Compound	Symmetry	Method	Average volume per atom [A^3/atom]	lab value
La3Co4Ge2Si2	I4/mmm	r²SCAN	18.9	-
CeIr2Zn2 intermetallic	#139	r²SCAN	18.4	-
Na2CdS2 (sodium cadmium sulfide)	#72	r²SCAN	23.6	-
BaPdAl intermetallic	#129	r²SCAN	29.1	-
K6Gd4O9	P2/m	r²SCAN	18.0	-
LaScSi (lanthanum scandium silicide)	#139	r²SCAN	25.7	-
Cu3PaSe4 (copper protactinium selenide)	#215	r²SCAN	25.3	-
Y2NiRh	Fm-3m	r²SCAN	19.6	-
SrNb2O3(PO4)2	R-3c	r²SCAN	13.1	-
Na2LiAu3	P63/mmc	r²SCAN	19.2	-
ScNi3Ru3P4	Pm	GGA-PBEsol	12.6	-
YNi2P2 (yttrium nickel phosphide)	#129	GGA-PBEsol	13.9	-
fcc scandium(II) hydride	-	r2SCAN+rVV10	8.9	volume = 9.12 Å³/atom (diffraction)
Ca2BiI (calcium bismuth iodide)	#227	r²SCAN	36.0	-
YPtGa	Pnma	r²SCAN	19.4	-
barium imide	#129	r2SCAN+rVV10	18.1	-